orthorhombic Mg3Hf2ZrO9 [No. 65] was studied in HISS+SOC, where its computed E_gap equals 3.27 eV.

cubic potassium metatantalate was studied in TASK, where its computed E_gap equals 3.16 eV. Experimentally, KTaO3 (Pm-3m) has a band gap of 3.6 eV (powder, diffuse reflectance absorption spectroscopy).

tetragonal La2IrCuC [No. 123] was studied in HISS, where its computed E_gap equals 0.00 eV.

Within GFN1-xTB (tight binding), rhombohedral AlB3P4 [No. 160] is found to have a computed E_gap of 0.42 eV.

rhombohedral In3P2 [No. 166] (on the lattice of In3As2) was studied in HSE06 hybrid DFT, where its computed E_gap equals 0.00 eV.

Ag3PS4 [Pmn21] was studied in HISS, where its computed E_gap equals 2.82 eV. In experiments on Ag3PS4 (Pmn21), the band gap is 2.43 eV (powder, diffuse reflectance).

Within evGW0@PBEsol, cubic GaNbF6 [No. 225] is found to have a computed E_gap of 8.29 eV.

rhombohedral Ti2PdN [No. 166] was studied in HSE12+SOC, where its computed E_gap equals 0.00 eV.

Within HSE06 hybrid DFT, V2NiSi2 [P4/mbm] is found to have a computed E_gap of 0.00 eV.

Ba3In2O6 [I4/mmm] (+1% uniaxial strain along [110]) was studied in r2SCAN50, where its computed E_gap equals 5.11 eV. Experimentally, unstrained Ba3In2O6 (tetragonal, I4/mmm) has a band gap of 2.8 eV (powder).

Within BLYP, YCu4Zn2 [I4/mmm] is found to have a computed E_gap of 0.00 eV.

orthorhombic InAl3P3Sb [No. 25] (+1.5% biaxial strain in the (001) plane) was studied in HSE06 hybrid DFT, where its computed E_gap equals 1.59 eV.

Cd2Zn2S3Te [R3m] was studied in HSE06 hybrid DFT, where its computed E_gap equals 0.52 eV.

Within HSE06 hybrid DFT, monoclinic Ta6C5 [No. 12] (-2% biaxial strain in the (001) plane) is found to have a computed E_gap of 0.00 eV.

Within GLLB-SC, chalcopyrite ZnSiSb2 is found to have a computed E_gap of 1.00 eV.

tetragonal lanthanum orthovanadate [No. 141] was studied in DD-RSH-CAM, where its computed E_gap equals 6.39 eV. Measurements on LaVO4 (monoclinic monazite, P21/c) find a band gap of 3.5 eV (powder).

tetragonal ZnGdPtGe2 [No. 119] was studied in r2SCAN meta-GGA, where its computed E_gap equals 0.00 eV.

trigonal SiC (carborundum) [No. 156] (+1.5% biaxial strain in the (11-20) plane) was studied in r2SCAN+D3(BJ)-ATM, where its computed E_gap equals 1.96 eV. Experiment gives unstrained SiC (α (wurtzite), P63mc) a band gap of 3.3 eV (indirect).

orthorhombic LaSbS2F2 [No. 31] (+0.75% biaxial strain in the (001) plane) was studied in TASK, where its computed E_gap equals 2.68 eV.

hexagonal AlScGa [No. 194] was studied in r2SCAN meta-GGA, where its computed E_gap equals 0.00 eV.

Within DD-r2SCANH, cubic Ca2NF (calcium nitride fluoride) [No. 227] is found to have a computed E_gap of 3.87 eV.

Within rVV10+SOC, trigonal YGeTe3 [No. 162] is found to have a computed E_gap of 0.24 eV.

Within r2SCAN meta-GGA, Sr4NiPtCu2P4 [Imm2] (+1% biaxial strain in the (001) plane) is found to have a computed E_gap of 0.00 eV.

Within HSE06 hybrid DFT, Rb2Ag2SeTe [P-6m2] is found to have a computed E_gap of 0.75 eV.